1. rocksalt hafnium monocarbide (space group Fm-3m, cubic): DFT (r2SCAN) electron-phonon coupling parameter 0.190, electronic MFP λ<sub>e</sub> (T = 300 K) 24.55 nm
2. Al3 As2 P1 (space group I-4m2, tetragonal): DFT (LDA) aggregate shear-wave velocity V<sub>S</sub> 3.596 km/s, Θ<sub>D</sub> (elastic) 428.7 K
3. Mo1 N1 Ru1 (space group P4/nmm, tetragonal): DFT (PBEsol) out-of-plane (c-axis) ρλ product 13.20 10⁻¹⁶ Ω m²
4. gold (space group Fm-3m, cubic): PET-OMAD-S (machine-learned potential) Hill shear modulus 17.57 GPa, isotropic Young's modulus in the Voigt–Reuss–Hill (VRH) scheme 50.86 GPa, elastic tensor component C<sub>11</sub> 176.6 GPa, elastic tensor component C<sub>12</sub> 152.9 GPa, elastic tensor component C<sub>44</sub> 22.93 GPa, highest zone-center phonon frequency of the computed cell 145.1 cm^-1 [measured: shear modulus = 27 GPa (approximate value), Young's modulus = 79 GPa (fcc), C11 = 191 GPa (cubic, 298 K), C12 = 158 GPa (fcc, single crystal), C44 = 42 GPa (fcc)]
5. cubic barium fluoride, -1% biaxial strain in the (111) plane: RPBE volume per atom 21.0 A^3/atom [measured: unstrained BaF2 (Fm-3m): volume = 19.86 Å³/atom (diffraction)]
6. half-Heusler TiPtSn: LAK computed bandgap energy 1.01 eV
7. antifluorite rubidium sulphide: DFT (PBEsol) ν<sub>VRH</sub> 0.308, longitudinal sound velocity v<sub>l</sub> (polycrystalline) 3.105 km/s, aggregate shear-wave velocity V<sub>S</sub> 1.635 km/s, Θ<sub>D</sub> (elastic) 163.0 K
8. wurtzite boron phosphide, +2% biaxial strain in the (0001) plane: DFT (PBEsol) cell parameter a 3.243 Å, cell length c 5.263 Å, density 2.894 g/cm³, average nearest-neighbor distance 1.979 Å, min. B–1NN distance 1.979 Å, maximum first-shell bond length around boron 1.983 Å [measured: unstrained BP (cubic, F-43m): density = 2.97 g/cm³]
9. B2 LiAg: PBE+D3(BJ) (remark: doubtful) ⟨v<sub>F</sub>⟩ 8.648 10⁵ m/s
10. beryllium (space group P6<sub>3</sub>/mmc, hexagonal), at 1.5 GPa: PET-OMAD-S (machine-learned potential) Hill shear modulus 138.2 GPa, isotropic Young's modulus in the Voigt–Reuss–Hill (VRH) scheme 304.2 GPa, elastic tensor component C<sub>11</sub> 293.9 GPa, elastic tensor component C<sub>12</sub> 46.27 GPa, elastic tensor component C<sub>13</sub> 34.61 GPa, elastic tensor component C<sub>33</sub> 322.7 GPa [measured: Be (P63/mmc) at ambient pressure: C11 = 292.3 GPa (single crystal, 298 K, adiabatic), C12 = 26.7 GPa (single crystal, 298 K, adiabatic); Be (hcp, P63/mmc) at ambient pressure: shear modulus = 143 GPa, Young's modulus = 303 GPa, C13 = 14 GPa (single crystal, 298 K), C33 = 336.4 GPa (single crystal, 298 K)]
11. rhombohedral aluminium carbide (space group R-3m, rhombohedral), +1.5% uniaxial strain along [0001]: DFT (LDA) volume per atom 11.4 A^3/atom [measured: unstrained Al4C3 (R-3m): volume = 11.42 Å³/atom (diffraction)]
12. 2H-silicon carbide, +3% biaxial strain in the (0001) plane: DFT (PBEsol) Hill shear modulus 173.9 GPa, isotropic Young's modulus in the Voigt–Reuss–Hill (VRH) scheme 393.4 GPa, elastic tensor component C<sub>11</sub> 422.8 GPa, elastic tensor component C<sub>12</sub> 60.04 GPa, elastic tensor component C<sub>13</sub> 36.38 GPa [measured: SiC (α, P63mc): Young's modulus = 420 GPa (ceramic, pressureless sintered, about 96-99% dense, with sintering additives); unstrained SiC (phase not stated): shear modulus = 181 GPa (sublimed, 3.157 g/cm3)]